Calculated properties

The reaction O-[C4H12NSi]* + Ru(EtCp)(dmpd) → O-Ru(EtCp)* + [C4H12NSi]dmpd (Ru(EtCp)(dmpd) = (2,4-dimethylpentadienyl)(ethylcyclopentadienyl)ruthenium) at a full inhibitor layer of bis(dimethylamino)dimethylsilane (bound by SiMe2(NMe2)2 + H* → SiC4H12N* + C2H7N; 2.1 per nm²) on a-SiO2 with a surface OH coverage of 4.1 per nm² (1.45 nm² cell, gas at 10 Pa) was studied in transition-state theory on rev-vdW-DF2//r2SCAN+rVV10 (remark: not checked against measurements; from a constrained structure, not a true saddle; one patch of a glass that a learned potential made; the final products' energy is unknown; the slab has a lower form; with estimated vibrations), where its log10 of the net rate per site in s⁻¹ at 150 °C, for this reaction in the absence of competing ones equals -41.8, its log10 of the net rate per site in s⁻¹ at 250 °C, for this reaction in the absence of competing ones equals -34.1 and its log10 of the net rate per site in s⁻¹ at 350 °C, for this reaction in the absence of competing ones equals -28.9. Within GGA-PBEsol, Pca2_1 ZrO2:(Al,Ga) with 3.12% Al and 3.12% Ga on the cation sublattice and 1.56% charge-compensating V_O on the O sublattice (stress-free, one quasi-random Zr30AlGaO63 cell) (remark: not checked against measurements) is found to have an a-axis lattice parameter of 5.245 Å, a lattice constant b of 5.036 Å and a c-axis length of 5.063 Å. Within HSE, an interstitial O2 molecule in a-InGaZnO of composition In:Ga:Zn = 1:3:2 (at a site beside a void where it rests at charge 0 as a triplet O2 molecule, with O bonded to no metal, and O bonded to no metal) (remark: a learned potential made the glass; not checked against measurements, and a related check on crystals missed; one site in one model) is found to have a transition level ε(0/2-) measured down from the CBM of 0.35 eV, a transition level ε(0/-) measured down from the CBM of 0.25 eV and a transition level ε(-/2-) measured down from the CBM of 0.44 eV. the reaction hfac* + HI* → Hhfac* + I* on Ru(0001) (Hhfac: hexafluoroacetylacetone (enol), hfac: hexafluoroacetylacetonate) was studied in RPBE//rev-vdW-DF2 (remark: a lower minimum lies just before the saddle; the top lies below the separated reactants or products), where its activation barrier from reactants adsorbed at infinite separation equals -0.05 eV. Within r2SCAN+rVV10, a free-standing (110) film of 6 cation layers cut from tetragonal (P42/nmc) ZrO2 (indexed on a 3.6 × 3.6 × 5.2 Å cell, with 1 × (O replaced by 2 F) on each face per 26 Å² cell) (remark: not checked against measurements; it may have no barrier to the lower form; only metastable) is found to have a mean d(M–F_2c) on the higher-E_vac face of 2.15 Å, an avg. F Bader charge (bound to 2 cations, higher-E_vac face) of -0.76 e, a mean d(M–O_2c) on the higher-E_vac face of 1.96 Å, an avg. O Bader charge (bound to 2 cations, higher-E_vac face) of -1.18 e, a mean d(M–O_3c) on the higher-E_vac face of 2.16 Å and an avg. O Bader charge (bound to 3 cations, higher-E_vac face) of -1.36 e. 4H hexagonal Ag was studied in r²SCAN, where its a-axis length equals 2.9008 Å and its unit cell dimension c equals 9.5038 Å. In the lab, it shows a = 2.886, c = 10 Å (diffraction). the gas-phase reaction NCCHO → NCCO + H was studied in a collision-limit estimate on PBE0-D3(BJ) with Lindemann falloff (remark: not checked against measurements), where its common logarithm of an upper bound to k in s⁻¹ at 300 °C, N2 bath gas at 100 Pa equals -18.8. the gas-phase dissociative electron attachment e⁻ + SiFBr2I → SiFBrI + Br⁻ was studied in ωB97M-V//ωB97X-D3(BJ) (remark: not checked against measurements), where its Eth (thermochemical, 0 K) equals 0.62 eV. Within PBE0-D3(BJ)//ωB97X-D3(BJ), the gas-phase protolysis TaCl5 + H2O2 → Ta(OOH)Cl4 + HCl (remark: the same calculation in ωB97M-V missed its lab check on transition metals' reaction enthalpies) is found to have an enthalpy of reaction at 298 K of -12.4 kJ mol⁻¹. MoO2Cl2 adsorbate on the unpassivated Ta-terminated θ-TaN(0001) surface (coverage 1.12 per nm², reacted: split into MoCl (on Ta), 2 × O (on Ta) and Cl (on Ta), 2 Mo-O and 1 Mo-Cl bonds opened) was studied in r2SCAN+rVV10 (remark: this method missed its lab check; the surface is metastable, as it has a lower form; other products may be lower), where its adsorption energy of the reacted state relative to the gas-phase molecule (negative if exothermic) equals -9.58 eV. Within B2GP-PLYP-D3(BJ)//ωB97X-D3(BJ), the SiO⁺ + OH⁻ channel in the electron-impact ion-pair dissociation of gas-phase SiO(OH) (remark: not checked against measurements) is found to have an Eth (thermochemical, 0 K) of 12.48 eV. Within r2SCAN+rVV10//rev-vdW-DF2, CO adsorbed on Mo(111) (1.2 nm² cell) (remark: the surface itself rearranges) is found to have an average adsorption energy per adsorbate at a coverage of 19.1 nm⁻² (negative if bound) of -1.13 eV. Cleavage along a (111) plane doped with Si at Rh sites in Rh (space group Fm-3m) (4.0 Si per nm² or 1 per 4 primitive cells of the plane, neutral cell, cut between atomic planes 2.19 Å apart) was studied in r²SCAN, where its unrelaxed W_sep at large separation equals 4.359 J/m². An O atom (neighbours Zn at 1.98 Å (which has 4 O), In at 2.06 Å (5 O), Zn at 2.07 Å (4 O), In at 2.17 Å (5 O); 3.47 Å from the defect) at an O vacancy (charge +2; the missing O was bonded to 1 In and 3 Zn; nearest metals Zn at 1.7 Å, In at 2.0 Å, Zn at 2.6 Å, Zn at 3.1 Å and Zn at 3.2 Å) in a-InZnO (In:Zn = 1:3) was studied in LAK ΔSCF on r2SCAN geometries (remark: not checked against measurements; a learned potential made the glass; without the cell's charged background, about 0.2 eV higher per unit of positive charge), where its O 1s core-level shift (CLS) from the mean O binding energy in the pristine film equals -0.51 eV. Within transition-state theory on HSE06-D3(BJ)//r2SCAN+rVV10, the reaction [C5H7O2]* + MoO2Cl2 → Cl* + [C5H7O2]MoO2Cl* at a full inhibitor layer of acetylacetone (enol) (bound by Hacac + OH* → C5H7O2* + H2O; 3.6 per nm²), less one molecule per cell, on a-Al2O3 with a surface OH coverage of 7.2 per nm² (1.11 nm² cell, gas at 10 Pa) (remark: not checked against measurements; a surface atom is drawn up, over an unknown barrier; from a constrained structure, not a true saddle; one patch of a glass that a learned potential made; the slab has a lower form; the top may be a constrained point on the way into the layer; with estimated vibrations) is found to have a log10 of the rate constant from the adsorbed state in s⁻¹ at 400 °C of 7.7. GaN (P63mc) with Si on 6.25% of the N sites (2.7×10²¹ cm⁻³) (periodic array of neutral dopants, at the undoped r2SCAN lattice, no spin-orbit coupling) was studied in TASK on r2SCAN geometries (remark: not checked against measurements; the valence band edge is ill-defined), where its computed mean energy of the lowest majority-spin impurity band in the gap (above the valence band edge) equals 0.050 eV, its computed bottom of the lowest majority-spin impurity band in the gap (above the valence band edge) equals -0.62 eV, its computed top of the lowest majority-spin impurity band in the gap (above the valence band edge) equals 0.65 eV, its lowest in-gap impurity-band filling (majority spin) equals 100 %, its share on Si of the lowest majority-spin impurity band in the gap equals 20 % and its share on Si's neighbors of the lowest majority-spin impurity band in the gap equals 31 %. Within r2SCAN+rVV10//rev-vdW-DF2, the Langmuir–Hinshelwood step AlBr(a) + H(a) → Al(a) + HBr(a) on the Al-terminated (110) face of Al3Ta (remark: the same calculation in rev-vdW-DF2 missed its lab check; the surface itself rearranges; only an estimate, as no saddle converged) is found to have an activation barrier from reactants adsorbed at infinite separation of 1.14 eV. An O atom (bonded to 2 In and 1 Ga; 3.48 Å from the defect) at interstitial H (charge +1; as a hydroxyl; nearest metals Ga at 2.4 Å, In at 2.5 Å, Ga at 2.5 Å, In at 2.5 Å and In at 2.6 Å) in amorphous In-Ga oxide (In:Ga = 3:1) was studied in r²SCAN (remark: such values missed their lab check; a learned potential made the glass; the structure isn't a minimum in HSE06), where its nuclear quadrupole coupling constant C_Q of ¹⁷O equals 5.48 MHz and its EFG tensor asymmetry equals 0.24. Zr at an interstitial site in c-BN (in the lowest form on its migration path) was studied in HSE (remark: not checked against measurements), where its relaxation volume in charge state +2 with the Fermi level at the valence band maximum equals 26.8 Å3 and its relaxation volume for q = +2, EF at the CBM equals 27.8 Å3. Within harmonic transition-state theory on r2SCAN+rVV10//rev-vdW-DF2, the reaction Al(iPr-amd)Cl* → AlCl* + iPr-amd* on Al/Co-terminated CoAl(110) (iPr-amd: N,N'-diisopropylacetamidinate) (remark: the same calculation in rev-vdW-DF2 missed its lab check on barriers; the program warned about an electronic state; the slab's lower magnetic state isn't used) is found to have a 200 °C forward rate constant, log10(k/s⁻¹) of 2.7, a 300 °C forward rate constant, log10(k/s⁻¹) of 4.2 and a 400 °C forward rate constant, log10(k/s⁻¹) of 5.2. gaseous Hf(O)H⁻ (singlet, anion of: hydridooxohafnium) was studied in ωB97X-D3(BJ), where its ω_1 (harmonic, 3 modes in ascending order) equals 470 cm-1, its ω_2 (harmonic, 3 modes in ascending order) equals 903 cm-1 and its ω_3 (harmonic, 3 modes in ascending order) equals 1438 cm-1. An In atom (bonded to 5 O; 3.65 Å from the defect) at an O vacancy holding one H (charge +1; as H on metal; the missing O was bonded to 1 In and 2 Ga; nearest metals Ga at 1.8 Å, In at 2.0 Å, Ga at 2.7 Å, Zn at 3.2 Å and In at 3.3 Å) in amorphous In-Ga-Zn-O (In:Ga:Zn = 2:1:1) was studied in r²SCAN (remark: not checked against measurements; a learned potential made the glass; without the cell's charged background, about 0.2 eV higher per unit of positive charge; with the core hole its sign may differ), where its initial-state contribution to the In 1s binding energy shift from the average over In atoms in the defect-free film equals 0.05 eV and its defect-induced initial-state shift in the In 1s binding energy of the same atom equals -0.17 eV. Within HSE, S at an interstitial site in InGaZnO4 (space group P2/m) (with its cations ordered, in the lowest form on its migration path) (remark: a rival form or path lies close; not checked against measurements) is found to have a minimum principal component of the elastic dipole tensor for q = 0 (positive = expansive) of 18.4 eV, an intermediate eigenvalue of the elastic dipole tensor in charge state 0 (positive for lattice expansion) of 20.5 eV and an elastic dipole tensor, max. principal value (q = 0, > 0 for expansion) of 34.8 eV. Within HSE06 on r2SCAN+rVV10 geometries, layered hexagonal AlN doped with 33.3 cat% Gd, held flat (clamped to the wurtzite phase's (0001) plane at 0% biaxial strain, one quasi-random Al32Gd16N48 cell) (remark: not checked against measurements) is found to have a total energy relative to the wurtzite-structure film of 369.9 meV per formula unit. A recoiling C atom in C (space group Fd-3m) (bonded to 4 C, 184-atom cell at 0 K, kicked along [-1 -0.48 0.9], 16° from pointing at a bonded neighbour, on a line that passes 0.4 Å from the C atom 1.5 Å ahead) was studied in r2SCAN molecular dynamics, where its maximum PKA displacement at a recoil energy of 51.4 eV equals 1.75 Å, its maximum PKA displacement at a recoil energy of 56.3 eV equals 2.23 Å and its maximum PKA displacement at a recoil energy of 61.6 eV equals 2.28 Å. CH3C(CH)NCHCHNC(CH2)CH3(ads) → CH3C(CH)NCHCHNC(CH)CH3(ads) + H(ads) on NiAl(110) with mixed Al/Ni termination was studied in RPBE//rev-vdW-DF2 (remark: not checked against measurements), where its reaction energy E_rxn, non-interacting separate adsorbates equals -0.30 eV. Within ωB97X-D3(BJ), the transition state for gas-phase oxidative addition of SiH2Cl2 to RhH(CO)3 to give RhH(SiH2Cl)Cl(CO)3 (singlet path) is found to have a magnitude of the imaginary vibrational frequency of 156 cm-1 and a Hirshfeld group charge Q of the atoms originating from the first reactant of 0.16 e. Substitutional Se on the N site in wurtzite GaN (in its lowest form at each charge) was studied in DD-r2SCAN (remark: not checked against measurements), where its relaxation volume in charge state +1 with the Fermi level at the valence band maximum equals 16.2 Å3, its relaxation volume for q = +1, EF at the CBM equals 22.2 Å3, its strain derivative of the defect formation energy, dE_f/dε, for biaxial tension in the (001) plane, q = +1, EF at the VBM equals -341 meV/% and its dE_f/dε (uniaxial stress ∥ [100], tensile ε > 0, q = +1, EF = E_VBM) equals -115 meV/%. the gas-phase insertion reaction of SiF2 with Al(CH3)3 giving Al(SiF2CH3)(CH3)2 was studied in CCSD(T)//ωB97X-D3(BJ), where its enthalpy of reaction at 298 K equals -131.5 kJ mol⁻¹. An O atom (bonded to 1 In, 1 Ga and 1 Zn; 2.76 Å from the defect) at an O vacancy holding two H (charge +2; as one H on metal and a hydroxyl; the missing O was bonded to 3 Ga; nearest metals Ga at 1.8 Å, Ga at 2.4 Å, Ga at 2.8 Å, Ga at 2.9 Å and Ga at 3.1 Å) in amorphous In-Ga-Zn-O (In:Ga:Zn = 1:4:1) was studied in r²SCAN (remark: such values missed their lab check; a learned potential made the glass), where its nuclear quadrupole coupling constant C_Q of ¹⁷O equals 5.67 MHz and its EFG tensor asymmetry equals 0.39. Y on Ti's site next to interstitial H in anatase TiO2 (space group I41/amd) (in its lowest form at each charge) was studied in HSE (remark: not checked against measurements), where its minimum principal component of the elastic dipole tensor for q = 0 (positive = expansive) equals 18.8 eV, its intermediate eigenvalue of the elastic dipole tensor in charge state 0 (positive for lattice expansion) equals 21.4 eV and its elastic dipole tensor, max. principal value (q = 0, > 0 for expansion) equals 28.1 eV. anatase TiO2 co-doped with 2 Zn and 4 Ta on Ti sites per 12 formula units (lowest arrangement found, stress-free, space group P-1) was studied in GGA-PBEsol (remark: not checked against measurements), where its lowest optical phonon frequency ω(Γ) for the 36-atom cell with no LO-TO correction equals 70 cm-1 and its highest long-wavelength optical phonon frequency (36-atom cell, no longitudinal-transverse splitting) equals 869 cm-1.